Computed values

Within PBE+D3(BJ), α-PbO2-type GeO2(100) surface (slab thickness = 4.3 Å) is found to have a calculated energy gap of 2.2 eV. In experiments on bulk GeO2 (rutile, P42/mnm), the band gap is 4.6 eV (single crystal, spectroscopic ellipsometry).
Within PBEsol, neutral V_{P} (site 1 of 7) in GaAl6P7 (space group Cm) (relative to the pure elements, supercell of 42 atoms) is found to have an energy of formation of 4.1 eV.
A (111)-oriented slab of Au (~12 Å thick, outermost Au replaced by Ni) was studied in PBEsol, where its work function equals 4.9 eV.
Na2MoO4 (space group Fd-3m) was studied in PBEsol, where its ω_max(Γ) of the simulation cell equals 895.6 1/cm.
Within r²SCAN, Ti3N2(0001) surface (space group R-3c) (slab thickness = 4.8 Å) is found to have a mean distance to the closest neighbouring atom of 1.943 angstrom, a film thickness (nucleus to nucleus) of 4.089 angstrom and a separation of the closest pair of atoms of 1.922 angstrom.
A two-dimensional structure of HfSeTe (space group P3m1) (thickness of 3 layers) was studied in LDA, where its density of states within about 0.2 eV of the Fermi energy equals 0.248 states/eV per atom.
Within r²SCAN, Nb4CN3 (space group Pm-3m) is found to have a bulk modulus B of 322 GPa.
The (001) surface of PdNiGe (space group P4/nmm) (6.2 Å film) was studied in PBEsol, where its mean distance to the closest neighbouring atom equals 2.465 angstrom, its film thickness (nucleus to nucleus) equals 4.059 angstrom and its separation of the closest pair of atoms equals 2.414 angstrom.
Within PBE, neutral V_{N} (site 1 of 2) in β-Si3N4 (N-rich limit, 28-atom supercell) is found to have an energy of formation of 5.6 eV.
Within WC, Ti5Ge3 (space group P6_3/mcm) is found to have a density of states within about 0.4 eV of the Fermi energy of 0.722 states/eV per atom.
Within PBE, neutral V_{Cu} in Al2Cu (space group P-3m1) (27 atoms per supercell) is found to have an average outward relaxation of the first-neighbor shell around the defect of -0.013 angstrom and a largest displacement magnitude among host-lattice atoms of 0.078 angstrom.
TiVN2 (space group P4/mmm) was studied in PBEsol, where its enthalpy of formation equals -1.6 eV/atom.
Within PBEsol, neutral S_{Se} (site 2 of 2) in a sheet of Mo3S4Se2 (27 atoms per supercell) is found to have a geometric thickness (center to center of the outermost atoms) of 3.457 angstrom, an average outward relaxation of the first-neighbor shell around the defect of -0.007 angstrom and a largest displacement magnitude among host-lattice atoms of 0.039 angstrom.
A two-dimensional structure of BiAsSeTe2 (space group R3m) (thickness of 3 layers) was studied in r2SCAN+D4, where its calculated energy gap equals 0.4 eV.
Within PBE, Sn substituting for Bi (site 2 of 2) in Bi2FeAlO6 (space group R3) (1 in 6) is found to have a total magnetization of the cell of 14 Bohr magnetons and a maximum local spin moment of 3.910 Bohr magnetons.
Within PBE, the (010) surface of ScInN2 (space group Pmmn) (6.9 Å film) is found to have a calculated lowest direct bandgap of 1.628 eV.
Within PBE, Cd_{Ag} in NaAg2 (space group P6/mmm) (sublattice concentration 1/18) is found to have a density of states within about 0.4 eV of the Fermi energy of 0.263 states/eV per atom.
HfZrO4(010) surface (space group Pc) (slab thickness = 15.1 Å) was studied in HSE06@PBE, where its CBM depth below vacuum equals 2.9 eV.
Cd_{Ga} in Ga2Al2GeO8 (space group C2/m) (sublattice concentration 1/4) was studied in PBEsol (remark: doubtful: a missing or small moment may come from starting with too little spin, or none), where its total magnetization of the cell equals 0.000 Bohr magnetons and its maximum local spin moment equals 0.000 Bohr magnetons.
Ta2AsP(100) surface (space group Imm2) (slab thickness = 5.0 Å) was studied in LDA, where its work function equals 4.9 eV.
Within PBEsol, ZnSiO3 (space group C2/m) is found to have a cell volume per atom of 10 Å^3/atom. In the lab, ZnSiO3 (C2/c) shows a volume of 11.05 Å³/atom (diffraction).
The (101) surface of Bi2O2Se (space group I4/mmm) (11.1 Å film) was studied in revPBE, where its CBM depth below vacuum equals 3.0 eV.
Within PBEsol, L12 TiPt3(111) surface (slab thickness = 4.5 Å) is found to have a specific surface energy of 2.0 J/m².
cubic SrTiO3 was studied in LDA, where its a equals 3.858 angstrom. Measurements on it find a = 3.905 Å (cubic perovskite, bulk).
A neutral O vacancy (site 5 of 5) in Re3MoO12 (space group P4/mmm) (32-atom cell) was studied in PBE, where its density of states within about 0.4 eV of the Fermi energy equals 0.261 states/eV per atom.
The (001) surface of rock-salt InN (space group Fm-3m) (11.6 Å film) was studied in PET-MAD-S 1.6 (machine-learned potential), where its specific surface energy equals 0.9 J/m².
Within AM05, Hf3C2N(001) surface (space group I4/mmm) (slab thickness = 20.6 Å) is found to have a work function of 3.1 eV.
The (110) surface of LaIrP (space group I41md) (7.3 Å film) was studied in r²SCAN (remark: doubtful: it includes the strain energy of another functional's geometry), where its specific surface energy equals 1.1 J/m².
Within HSE06, Y2TaNbO8 (space group C2) is found to have a calculated energy gap of 5.3 eV.
Within PBEsol, ZrTiSi4(010) surface (space group Amm2) (slab thickness = 7.2 Å) is found to have a specific surface energy of 2.1 J/m².
Within SevenNet-l3i5+D3(BJ) (machine-learned potential), a sheet of LiBiCl4 (space group C2/m) (2 layers) is found to have a cleavage energy of 0.2 J/m².
The (110) surface of AgCoAl (space group I4mm) (8.2 Å film) was studied in PBE (remark: doubtful: it includes the strain energy of another functional's geometry), where its specific surface energy equals 1.6 J/m².